First-principles data

Calculations on rhombohedral Co₃Ni₂Si₁₀ [R-3m] with r2SCAN meta-GGA yield a N(E) within ~0.4 eV of EF of 0.211 states/eV per atom.

Calculations on PdNi6In5 [Imm2] with DFT (PBEsol) yield a maximum distance from Ni to its first-shell neighbors of 2.689 angstrom.

Calculations on tetragonal Sr₂TiRuO₆ [I4/m] (+1% biaxial strain in the (100) plane, other dimensions held) with PBE+U yield a N(E) within ~0.2 eV of EF of 0.602 states/eV per atom.

With GFN1-xTB (tight binding), we obtain for monoclinic GeSi₇ [Pm] (+2.4% uniaxial strain along [001], other dimensions held) a softest optical mode frequency at q = 0 (negative if unstable) of 76.99 cm-1.

With DFT (PBEsol), we obtain for trigonal AuNiPdSn [P3m1] (-2.4% biaxial strain in the (11-20) plane) a cell length a of 3.957 angstrom, a c-axis length of 5.010 angstrom, a mass density of 11.41 g/cm³, an average nearest-neighbour interatomic distance of 2.489 angstrom, a maximum distance from Ni to its first-shell neighbors of 2.533 angstrom and an ε⊥ (normal to the (11-20) plane) of 3.851 %.

With HSE06@PBE, we obtain for orthorhombic Ga₂AlN₃ [Immm] (-3% uniaxial strain along [100], other dimensions held) a calculated energy gap of 2.55 eV. Experimentally, Ga2AlN3 (alloy, P63mc) has a band gap of 4.09 eV (film, photoluminescence peak).

With PET-MAD-S 1.6 (machine-learned potential), we obtain for cubic KCdF3 [Pm-3m] an average volume per atom of 16.8 A^3/atom. In the lab, KCdF3 (Pnma) shows a volume of 16.13 Å³/atom (diffraction).

With DFT (PBE), we obtain for tetragonal Co₄NiSi₁₀ [I4/m] (-2.25% biaxial strain in the (001) plane) a N(E) within ~0.4 eV of EF of 0.277 states/eV per atom.

Calculations on monoclinic CdZnO₂ [Cm] (+2.25% shear strain between [010] and [100]) with WC yield a ΔE vs. the undeformed cell of 0.358 meV/atom and a tangential stress of 0.348 GPa.

With DFT-LDA, we obtain for tetragonal HfTiN₂ [P4/mmm] an average volume per atom of 10.2 A^3/atom.

Calculations on tetragonal BaSrAl₇Ge [P4mm] with PW91 yield a N(E) within ~0.2 eV of EF of 0.343 states/eV per atom.

Calculations on rhombohedral Li₃AuO₂ [R-3c] with MACE-MPA-0+D3(BJ) (machine-learned potential) yield a softest optical mode frequency at q = 0 (negative if unstable) of -133.2 cm-1.

Calculations on hexagonal NbTaN₂ [P-6m2] with DFT (PBEsol) yield an E_form of -1.37 eV/atom.

Calculations on rhombohedral Bi₂RuFeO₆ [R3] (+0.5% biaxial strain in the (0001) plane) with DFT (PBEsol) yield a N(E) within ~0.2 eV of EF of 0.671 states/eV per atom, a spin polarization around the Fermi energy of 20.79 %, a maximum local spin moment of 3.601 Bohr magnetons, a ΔE vs. the undeformed cell of 0.447 meV/atom and a mean in-plane stress σ∥ (positive = tensile) of 1.210 GPa.

Calculations on IrCo [R-3m] with MACE-MPA-0 (machine-learned potential) (remark: not the ground state) yield an average volume per atom of 13.0 A^3/atom.

Calculations on beta-SiC (+3.6% uniaxial strain along [110]) with HSE06 hybrid DFT yield a calculated smallest direct gap of 5.661 eV. Experimentally, unstrained SiC (cubic, F-43m) has a smallest direct gap of 6.0 eV (300 K).

Calculations on Sr2HfRuO6 [I4/m] with LAK yield a net magnetization of 0.20 μ_B/atom.

Calculations on orthorhombic SnGe₃O₈ [Pmmm] (-1.5% biaxial strain in the (001) plane) with DFT (PBE) yield an average volume per atom of 10.2 A^3/atom.

With HSE06@PBE, we obtain for trigonal Ge₂As₂Te₅ [P-3m1] (+2.4% biaxial strain in the (0001) plane, other dimensions held) a calculated energy gap of 0.56 eV.

With DFT (PBEsol), we obtain for orthorhombic MnFe₂PtPd₈ [Pmm2] (on the lattice of MnFe2PtNi8) a N(E) within ~0.4 eV of EF of 0.914 states/eV per atom, a spin polarization around the Fermi energy of -15.86 % and a maximum local spin moment of 3.258 Bohr magnetons.

Calculations on trigonal KAlSnO₄ [P31c] with rSCAN yield an average volume per atom of 17.3 A^3/atom.

With PW91, we obtain for hexagonal MgCuO₂ [P-6m2] a density of states at the Fermi energy of 0.459 states/eV per atom, a mean carrier speed at the Fermi energy of 2.938 10⁵ m/s and a maximum local spin moment of 0.000 Bohr magnetons.

With rigid-ion Morse (force field), we obtain for tetragonal Ba₂SnTiO₆ [P4/mmm] an average volume per atom of 13.4 A^3/atom.

Calculations on TaNbP2 [P-6m2] with r2SCAN meta-GGA yield an average volume per atom of 15.9 A^3/atom.